hexagonal Y2ZnAl3 intermetallic [P6_3/mmc, no. 194] by r2SCAN meta-GGA -> cell volume per atom 19.9 Å³ per atom
hexagonal ScGa2 intermetallic [P6/mmm, no. 191] by HSE03 -> cell volume per atom 17.6 Å³ per atom [experimental value: ScGa2 (Imma): volume 18.06 Å³/atom (diffraction)]